DFT results

Experimentally, Ba2In2O5 (Ima2) has an optical gap of 2.94 eV (at an unstated temperature, by diffuse reflectance spectroscopy, on a polycrystal). Calculations on barium indium oxide (#46) with HSE06 hybrid DFT yield a computed band gap of 2.19 eV. With r²SCAN, from the Fermi surface, we obtain for NpRh2Si2 (#139) a ⟨ħω_p⟩ of 3.27 eV. Calculations on TlTa(BO3)2 (#147) with HSE06 hybrid DFT yield a computed band gap of 4.52 eV. With r2SCAN meta-GGA, we obtain for Ni2OsIr3 (#123) a largest atomic magnetic moment of 0.33 μB, a net magnetization of 0.00 T, an unsigned degree of spin polarisation at EF of 0.0 % and a ferromagnetic stabilization energy relative to the lowest competing magnetic order of -1 meV per magnetic atom. With r2SCAN meta-GGA, we obtain for Cs3GaCl6 (#216) a mass density of 3.24 g cm⁻³, a decomposition energy (negative if stable) of 29 meV/atom and an atomisation energy per atom of 3.21 eV/atom. Measurements on Ca2VN3 (C2/c) find a volume of 14.09 Å³/atom (293 K, diffraction). With DFT (PBE), we obtain for Ca2VN3 (#36) an average volume per atom of 15.3 Å3/atom. Calculations on Tl3Fe5O9 (#2) with r2SCAN meta-GGA yield a ΔHf of -1.39 eV/atom. With DFT (PBE), we obtain for LiCrF4 (I41md) a total magnetic moment per atom of 0.50 μB per atom. Calculations on Na2SeI6 (#148) with r²SCAN+rVV10 yield a mass density of 4.52 g cm⁻³, a decomposition energy (negative if stable) of 40 meV/atom and an atomisation energy per atom of 2.14 eV/atom. Experiment gives Hg2GeSe4 (I-4) a band gap of 1.17 eV (powder, UV-vis diffuse reflectance). With HSEsol, we obtain for Hg2GeSe4 (#121) a computed band gap of 1.36 eV. Calculations on CrMnAs (P4/nmm) with r2SCAN meta-GGA yield an average volume per atom of 15.6 Å3/atom. Calculations on TaRhB (#62) with DFT (PBE) yield a modulus of rigidity (G) of 107.1 GPa and an elastic modulus of 285 GPa. Calculations on ScIr4Al8 (#139) with DFT (PBE) yield a mass density of 8.39 g cm⁻³, a decomposition energy (negative if stable) of 99 meV/atom, an atomisation energy per atom of 5.41 eV/atom and a total density of states (TDOS) at EF of 0.46 per eV per atom. With r2SCAN meta-GGA, we obtain for Pt4Zn5Ga3 (#215) a modulus of rigidity (G) of 10.4 GPa and an elastic modulus of 30.3 GPa. With DFT (PBE), we obtain for Lu2Y2Pu (#166) a mass density of 8.50 g cm⁻³, a decomposition energy (negative if stable) of 49 meV/atom, an atomisation energy per atom of 3.97 eV/atom and a total density of states (TDOS) at EF of 2.10 per eV per atom. With r2SCAN meta-GGA, we obtain for ScIrH (#123) a computed band gap of 0.00 eV.